Calculated properties

formula	symmetry	case	observed	theory	remark	result
Th3Ge2	P4/mbm	(001) plane strained biaxially by -0.75%	-	PET-OMat-S (machine-learned potential)	-	strain-induced change in total energy 1.418 meV atom⁻¹; average in-plane stress (tensile positive) -1.162 GPa
LiCaAs	P-62m	-	-	PBE	without LO-TO splitting	highest-frequency Γ mode without LO–TO splitting 366 cm^-1
SnZrS3Se	P3m1	-0.75% [1-100] uniaxial strain	-	vdW-DF	doubtful	effective mass of electrons 0.45 m_0
cubic silicon nitride	-	(001) plane strained biaxially by +1.5%	unstrained Si3N4 (P63/m): volume = 10.40 Å³/atom (295 K, diffraction)	r2SCAN	-	volume per atom 8.4 Å³ per atom
PbZn2SeTe2	Imm2	-	-	PW91	-	theoretical band gap 0.85 eV
TaBiCa2O6	I4/m	2.5 GPa	-	PBE	-	volume per atom 14.2 Å³ per atom
Nb8AsP7	C2	+0.5% [100] uniaxial strain	-	PBE	-	strain-induced change in total energy 0.428 meV atom⁻¹; σ (uniaxial, tension positive) 1.798 GPa
In3PSb2	I-4m2	(001) plane strained biaxially by +0.5%	-	PBE+D3(BJ)	without LO-TO splitting	highest-frequency Γ mode without LO–TO splitting 269 cm^-1
W2TiHfSi4	Pmm2	-	-	PBE	-	volume per atom 15.7 Å³ per atom
wurtzite lithium fluoride	P63mc	-	LiF (NaCl type, Fm-3m): density = 2.64 g/cm³	r2SCAN	-	mass density 2.199 g/cm^3; average distance from each atom to its closest neighbor 1.853 Å; a-axis lattice constant 3.068 Å; cell length c 4.806 Å; minimum Li–neighbor distance d_min 1.853 Å
SnGeSi	P3m1	-	-	HSEsol	doubtful: the step to a band edge, which was taken from another method's bands, may not hold here	theoretical band gap 0.00 eV
Li6O2ClBr	P4/mmm	(001)-plane biaxial strain: +2%, cell clamped out of plane	-	LDA	-	effective mass of electrons 0.41 m_0
SnGeO4	P-421m	-	-	PBEsol	-	C33 466.1 GPa; C44 105.1 GPa; Poisson's ratio (Voigt–Reuss–Hill average) 0.281; longitudinal sound velocity vl (polycrystalline) 7.253 km s⁻¹; aggregate shear-wave velocity VS 4.001 km s⁻¹; ΘD (elastic) 601.2 K
Li4Cl3Br	R-3m	4 GPa	-	PBE	-	volume per atom 16.3 Å³ per atom
SiGeS2Se2	-	sheet	-	revPBE	doubtful: the gap is so narrow that the bands may be crossed or inverted	theoretical band gap 0.11 eV
Ge9Si	R3m	-1% [11-20] uniaxial strain	-	GFN1-xTB (tight binding)	-	volume per atom 24.0 Å³ per atom